[r2SCAN+rVV10] Ag₂Mo₂O₇ [P-1], -1% equibiaxial strain in (100): calculated VBM–CBM gap = 1.66 eV [measured: unstrained Ag2Mo2O7 (P-1): band gap = 2.63 eV (diffuse reflectance)]
[LAK] ZrW₂NbC₄ [C2/m], +2.4% equibiaxial strain in (001): calculated VBM–CBM gap = 0.00 eV
[HSE06] Cs₂NaBi [P6₃/mmc]: calculated VBM–CBM gap = 0.54 eV
[optPBE-vdW] Rb₂SCl₄Br₂ [I4/mmm]: calculated VBM–CBM gap = 1.88 eV
[PBEsol] Mo₃Ru₃AgAl [Pmm2]: calculated VBM–CBM gap = 0.00 eV
[HSE06] Pb₂CdI₆ [P-31m]: calculated VBM–CBM gap = 2.99 eV
[r2SCAN] KU₂Te₆ [Immm]: calculated VBM–CBM gap = 0.00 eV
[PBEsol] LaIr₂Zn₂ [I4/mmm], +5.4% shear, axes [100] and [001]: calculated VBM–CBM gap = 0.00 eV
[HSE06] La₆AgAuO₁₂ [C2/m], -1.5% equibiaxial strain in (001): calculated VBM–CBM gap = 2.69 eV
[r2SCAN] WNi₂Si₃ [Pmc2₁], -1.5% equibiaxial strain in (100): calculated VBM–CBM gap = 0.00 eV
[HSE06] CaIrO₃ [P6₃22], under 6 GPa: calculated VBM–CBM gap = 0.00 eV [measured: CaIrO3 (post-perovskite, Cmcm) at ambient pressure: band gap = 0.34 eV (resistivity)]
[WC] cubic WC: calculated VBM–CBM gap = 0.00 eV [measured: band gap = 0 eV (cubic, a metal, no gap)]
[revM06] ordered Cd₀.₆Zn₀.₄Te₀.₈Se₀.₂ [Cm], under 1.5 GPa: calculated VBM–CBM gap = 3.02 eV
[evGW@r2SCAN] Ga₃AlN₃P [R3m], -1.5% equibiaxial strain in (0001): calculated VBM–CBM gap = 1.05 eV
[r2SCAN+D3(BJ)] chalcopyrite-type CuPN₂: calculated VBM–CBM gap = 2.20 eV
[PBEsol+DMFT] AgNiI₄ [C2], +4.5% shear, axes [010] and [100]: calculated VBM–CBM gap = 0.00 eV
[HSE06] CoGe₂ [Cmce]: calculated VBM–CBM gap = 0.00 eV [measured: CoGe2 (phase not stated): band gap = 0 eV (metallic, no gap)]
[HSE06] Mg₂AlSi₂ [Immm]: calculated VBM–CBM gap = 0.00 eV
[LDA] ZnIn2S4, sheet: calculated VBM–CBM gap = 0.00 eV
[DD-RSH-CAM+SOC] SnPt₂S₃Se₃ [P3m1]: calculated VBM–CBM gap = 1.15 eV
[PBEsol] B4BiAsSb2 [Amm2], -0.8% biaxial strain in the (001) plane: calculated VBM–CBM gap = 0.40 eV
[HSE06+D3] SnH₂Br₂ [C2/c]: calculated VBM–CBM gap = 5.04 eV
[r2SCAN+rVV10] Ge₃Bi₂Te₆ [R-3m], +5.4% shear, axes [1-100] and [0001]: calculated VBM–CBM gap = 0.62 eV [measured: unstrained Ge3Bi2Te6 (R-3m): band gap = 0.24 eV (0 K, intrinsic conductivity against temperature)]
[HSE06] CdZnTe2 [Pm]: calculated VBM–CBM gap = 1.77 eV